Q: What does PW91 give for ScVPSb [P63mc] (remark: doubtful)?
A: The density of electronic states g(E) within roughly 0.2 eV on either side of the Fermi level is 0.344 states/eV per atom.

Task: estimate the PW91 result for PtNiGeSi [P4mm] (remark: doubtful).
Answer: density of electronic states g(E) within roughly 0.2 eV on either side of the Fermi level 0.227 states/eV per atom

Q: What does PBE+D3(BJ) give for Si [Pm-3m]?
A: The density of electronic states g(E) within roughly 0.2 eV on either side of the Fermi level is 0.407 states/eV per atom and the Fermi-surface average of vF is 13.23 10⁵ m/s.

Task: estimate the WC result for stannite-type Cu2MnS4Sn (-0.75% (100) biaxial strain).
Answer: density of electronic states g(E) within roughly 0.2 eV on either side of the Fermi level 0.109 states/eV per atom, spin polarization near the Fermi level 16.20 % and maximum local spin moment 4.233 Bohr magnetons
Experimentally, Cu2MnS4Sn (I-42m) has an ordered moment of 4.28 μB (for Mn, at 2 K, by neutron diffraction, on a single crystal).

Q: What does PW91 give for SnTi3 [Fm-3m]?
A: The density of electronic states g(E) within roughly 0.2 eV on either side of the Fermi level is 1.156 states/eV per atom and the Fermi-surface average of vF is 1.843 10⁵ m/s.

Task: estimate the LDA result for C2HfTa [P4/mmm].
Answer: density of electronic states g(E) within roughly 0.2 eV on either side of the Fermi level 0.264 states/eV per atom and Fermi-surface average of vF 8.042 10⁵ m/s

Q: What does GGA-PBEsol give for GeNi4Si3 [Pm] (-1.2% (001) biaxial strain)?
A: The density of electronic states g(E) within roughly 0.2 eV on either side of the Fermi level is 0.290 states/eV per atom, the E(ε) − E(0) is 3.352 meV per atom and the average of the two in-plane principal stresses (tension taken as positive) is -3.495 GPa.

Q: What does GGA-PBE give for GePd3PtSi3 [Pm]?
A: The density of electronic states g(E) within roughly 0.2 eV on either side of the Fermi level is 0.288 states/eV per atom.

Q: What does SCAN give for CoIrSi4 [R-3m] (at p = 1.5 GPa)?
A: The density of electronic states g(E) within roughly 0.2 eV on either side of the Fermi level is 0.307 states/eV per atom.

Task: estimate the r²SCAN result for Ga3Mg [Pm-3m].
Answer: density of electronic states g(E) within roughly 0.2 eV on either side of the Fermi level 0.327 states/eV per atom, Fermi-surface average of vF 12.72 10⁵ m/s, VRH shear modulus G 14.02 GPa, Young's modulus (Voigt–Reuss–Hill average) 38.80 GPa, elastic stiffness c11 74.91 GPa and elastic stiffness c12 46.18 GPa

Task: estimate the optB88-vdW result for As3Sn4 [R-3m] (+3.6% axial strain in the [1-100] direction) (remark: doubtful).
Answer: density of electronic states g(E) within roughly 0.2 eV on either side of the Fermi level 0.392 states/eV per atom

Q: What does r²SCAN give for VSnS4 [P2/m] (-0.8% uniaxial strain along [001])?
A: The density of electronic states g(E) within roughly 0.2 eV on either side of the Fermi level is 0.450 states/eV per atom, the spin polarization near the Fermi level is 75.79 % and the maximum local spin moment is 1.205 Bohr magnetons.

Task: estimate the GGA-PBE result for FeSi [P63/mmc] (initialized in the NiAs-type phase).
Answer: density of electronic states g(E) within roughly 0.2 eV on either side of the Fermi level 0.843 states/eV per atom, Fermi-surface average of vF 3.173 10⁵ m/s and spin polarization near the Fermi level 11.59 %

Q: What does LDA give for Te [Pm-3m] (uniaxial [110] strain of -3%, laterally clamped)?
A: The density of electronic states g(E) within roughly 0.2 eV on either side of the Fermi level is 0.569 states/eV per atom and the Fermi-surface average of vF is 15.36 10⁵ m/s.

Task: estimate the r²SCAN result for Ni [Im-3m].
Answer: density of electronic states g(E) within roughly 0.2 eV on either side of the Fermi level 1.138 states/eV per atom, Fermi-surface average of vF 3.796 10⁵ m/s, spin polarization near the Fermi level -72.71 % and maximum local spin moment 0.697 Bohr magnetons
Measurements on Ni (Fm-3m) find an ordered moment of 0.6 μB (for Ni, reduced to saturation at 0 K).

Q: What does GGA-PBEsol give for HfV [P-6m2]?
A: The density of electronic states g(E) within roughly 0.2 eV on either side of the Fermi level is 1.400 states/eV per atom, the Fermi-surface average of vF is 2.371 10⁵ m/s, the spin polarization near the Fermi level is 46.79 % and the maximum local spin moment is 0.964 Bohr magnetons.